DFT results

MACE-MPA-0 (machine-learned potential) run on Na2NbBiO6 (sodium niobium bismuth oxide) (No. 146) (remark: without LO-TO splitting) finished: maximum zone-center phonon frequency (no LO-TO splitting) = 668 cm⁻¹
SevenNet-l3i5 (machine-learned potential) run on Ba3ZrSn2O9 (barium zirconium tin oxide) (No. 164) (remark: without LO-TO splitting) finished: maximum zone-center phonon frequency (no LO-TO splitting) = 742 cm⁻¹
DFT (PBEsol) run on VPtNi intermetallic (No. 47) (remark: without LO-TO splitting) finished: maximum zone-center phonon frequency (no LO-TO splitting) = 284 cm⁻¹
DFT-LDA run on AlAs (aluminum arsenide) (No. 216), in the AlP lattice (remark: without LO-TO splitting) finished: maximum zone-center phonon frequency (no LO-TO splitting) = 407 cm⁻¹ [measured: unstrained AlAs (zinc blende, F-43m): highest zone-centre phonon 363 cm⁻¹ (Raman)]
DFT (PBE) run on PtNiSi (platinum nickel silicide) (No. 216) (remark: without LO-TO splitting) finished: maximum zone-center phonon frequency (no LO-TO splitting) = 265 cm⁻¹
GFN1-xTB (tight binding) run on wurtzite InAs (P63mc), +1% uniaxial strain along [1-100] (remark: without LO-TO splitting) finished: maximum zone-center phonon frequency (no LO-TO splitting) = 231 cm⁻¹ [measured: InAs (P63mc): highest zone-centre phonon 217.2 cm⁻¹ (nanostructure, 78 K, Raman scattering)]
r²SCAN+D3(BJ)-ATM run on α-Si3N4 (remark: without LO-TO splitting) finished: maximum zone-center phonon frequency (no LO-TO splitting) = 1044 cm⁻¹ [measured: highest zone-centre phonon 1034 cm⁻¹ (powder, Raman spectroscopy at room temperature)]
DFT (PBEsol) run on InScO3 (indium scandium oxide) (No. 194) (remark: without LO-TO splitting) finished: maximum zone-center phonon frequency (no LO-TO splitting) = 636 cm⁻¹
SevenNet-l3i5 (machine-learned potential) run on Mn3PtZn4 intermetallic (No. 65) (remark: without LO-TO splitting) finished: maximum zone-center phonon frequency (no LO-TO splitting) = 246 cm⁻¹
GFN1-xTB (tight binding) run on Ge2Si9C (No. 156) (remark: without LO-TO splitting) finished: maximum zone-center phonon frequency (no LO-TO splitting) = 664 cm⁻¹
r2SCAN meta-GGA run on Sn (No. 139) (remark: without LO-TO splitting) finished: maximum zone-center phonon frequency (no LO-TO splitting) = 199 cm⁻¹ [measured: Sn (β-Sn, I41/amd): highest zone-centre phonon 126.6 cm⁻¹ (Γ5 mode, zero-pressure value of fit to pressure data, Raman spectroscopy)]
PET-MAD-S 1.6 (machine-learned potential) run on YIn2AlN4 (yttrium indium aluminum nitride) (No. 119) (remark: without LO-TO splitting) finished: maximum zone-center phonon frequency (no LO-TO splitting) = 579 cm⁻¹
SevenNet-l3i5 (machine-learned potential) run on Ba2SnZrO6 (barium tin zirconium oxide) (No. 123) (remark: without LO-TO splitting) finished: maximum zone-center phonon frequency (no LO-TO splitting) = 672 cm⁻¹
EAM (force field) run on WTaCuAl5 intermetallic (No. 123) (remark: without LO-TO splitting) finished: maximum zone-center phonon frequency (no LO-TO splitting) = 302 cm⁻¹
DFT (PBE) run on LiGaF4 (P-43m) (remark: without LO-TO splitting) finished: maximum zone-center phonon frequency (no LO-TO splitting) = 598 cm⁻¹
DFT (PBE) run on PbFCl (No. 216) (remark: without LO-TO splitting) finished: maximum zone-center phonon frequency (no LO-TO splitting) = 190 cm⁻¹